DFT results

compound & space group & case & functional & cell volume per atom [Å³ per atom] & measured \\
\hline
RbSc2Cl7 & Cmmm & - & r2SCAN & 26.4 & - \\
TiNBr & R-3m & -1% uniaxial strain along [11-20] & r²SCAN+rVV10 & 16.1 & unstrained TiNBr (Pmmn): volume = 18.26 Å³/atom (diffraction) \\
RbSrCO3F & P-6m2 & +1% biaxial strain in the (10-10) plane & LDA & 15.7 & unstrained RbSrCO3F (P-6m2): volume = 16.65 Å³/atom (293 K, diffraction) \\
GeSi7Sn2 & R3m & - & r2SCAN & 23.1 & - \\
NbZr6 & R-3 & - & r²SCAN+SOC & 22.4 & - \\
fcc Ir & Fm-3m & +0.8% uniaxial strain along [110] & PET-MAD-S 1.6 (machine-learned potential) & 14.4 & unstrained Ir (Fm-3m): volume = 14.15 Å³/atom (diffraction) \\
tricalcium tungstate & C2/m & -1.5% uniaxial strain along [100] & r2SCAN & 13.0 & unstrained Ca3WO6 (P21/c): volume = 12.91 Å³/atom (diffraction) \\
BiSZn2 & R-3m & - & LDA & 19.1 & - \\
F6NO2Ru & Cmmm & at 6 GPa & SevenNet-0+D3(BJ) (machine-learned potential) & 11.8 & - \\
Hg3Te5Zn2 & I-4m2 & - & SevenNet-l3i5 (machine-learned potential) & 33.8 & - \\
Cs3Li2P2Rb & Pm & +3% uniaxial strain along [100] & r2SCAN & 34.8 & - \\
O2RbSc & P6_3/mmc & -1% uniaxial strain along [1-100] & MS0 & 14.8 & unstrained O2RbSc (P63/mmc): volume = 14.63 Å³/atom (diffraction) \\
PbSSeSn & P2/m & -1% uniaxial strain along [100] & r²SCAN+rVV10 & 26.5 & - \\
BiFS3Se2 & P1 & - & r²SCAN+D3(BJ) & 24.4 & - \\
GaAlBSbP2 & C2 & - & r2SCAN & 19.6 & - \\
GaHKP & P3m1 & - & LDA & 18.7 & - \\